First-principles data

Rh2CuSn (space group Fm-3m), on the lattice of Rh2CuGe
functional: DFT (PBEsol)
density of electronic states g(E) within roughly 0.2 eV on either side of the Fermi level: 0.341 states/eV per atom
average vF: 5.692 10⁵ m/s

V4N2AsSb (space group #187)
functional: mBEEF
mean atomic volume: 12 Å³ per atom

CaAuIn2 (space group #63)
functional: r2SCAN meta-GGA
mean atomic volume: 24 Å³ per atom
expt.: volume = 23.29 Å³/atom (diffraction)

InGaSeTe (space group #156), -0.5% biaxial strain in the (0001) plane
functional: DFT-LDA
elastic strain energy: 0.470 meV/atom
average of the two in-plane principal stresses (tension taken as positive): -0.399 GPa

AsGaO2S (space group #99)
functional: r2SCAN+D3(BJ)
theoretical min. direct gap: 2.338 eV

Hf2SnS4TeSe (space group #8), +1.12% shear strain between [100] and [010]
functional: HSE06+D3(BJ)
remark: doubtful
theoretical energy gap: 0.5 eV

Bi2Sb2S2TeSe3 (space group Cm)
functional: r2SCAN+D3(BJ)
ΔEf: -0.3 eV/atom

Li2ScO2F (space group #164)
functional: TASK
remark: doubtful
effective mass of electrons: 1.42 mₑ

InAlBi2 (space group Pmmn)
functional: r2SCAN meta-GGA
ΔEf: 0.1 eV/atom

B2CS (space group I-42d)
functional: LMBJ
effective mass of electrons: 0.38 mₑ

BaPd2Si (space group #166)
functional: BEEF-vdW
ΔEf: -0.6 eV/atom

AgCuAsO4 (space group I-4)
functional: r2SCAN+D3(BJ)
mean atomic volume: 13 Å³ per atom

rutile MgF2, +1.5% shear strain between [001] and [110]
functional: DFT (PBEsol)
remark: without LO-TO splitting
ω_max(Γ): 507 cm⁻¹
expt.: unstrained MgF2 (P42/mnm): highest zone-centre phonon = 515 cm⁻¹ (polarized Raman scattering at room temperature)

rock salt CdS, -0.5% biaxial strain in the (110) plane
functional: MACE-MPA-0 (machine-learned potential)
min. optical phonon freq. at Γ (imag. as negative): 121.6 cm⁻¹

Mg3Ge2CN6 (space group #12)
functional: DFT-LDA
remark: doubtful: the cell and its end members may not have kept one structure
alloy formation enthalpy from the R-3m parent compounds MgCN2 and MgGeN2: 410.6 meV/atom

RbKS5 (space group #8)
functional: PET-OMat-S (machine-learned potential)
min. optical phonon freq. at Γ (imag. as negative): 33.42 cm⁻¹

Ba4BiSb3O10 (space group #1)
functional: r2SCAN meta-GGA
mean atomic volume: 18 Å³ per atom

YCuSnSe2S (space group #9), +2.4% biaxial strain in the (100) plane
functional: r2SCAN meta-GGA
mean atomic volume: 25 Å³ per atom

TiCoPtCu (space group #216)
functional: MACE-MPA-0 (machine-learned potential)
remark: without LO-TO splitting
ω_max(Γ): 216 cm⁻¹

Ta2HfC3 (space group #71)
functional: HSE06 hybrid DFT
density of electronic states g(E) within roughly 0.2 eV on either side of the Fermi level: 0.227 states/eV per atom

Sr3SSe2 (space group P-3m1), +1% uniaxial strain along [1-100], other dimensions held
functional: HSE06 hybrid DFT
min. optical phonon freq. at Γ (imag. as negative): 75.89 cm⁻¹

CsKPH (space group #156)
functional: HSE06 hybrid DFT
remark: without LO-TO splitting
ω_max(Γ): 2198 cm⁻¹

Ba2BN2Cl (space group #166)
functional: SG4
effective mass of electrons: 0.43 mₑ

Cu2HgSnSe3Te (space group #8)
functional: PET-OMAD-S (machine-learned potential)
mean atomic volume: 25 Å³ per atom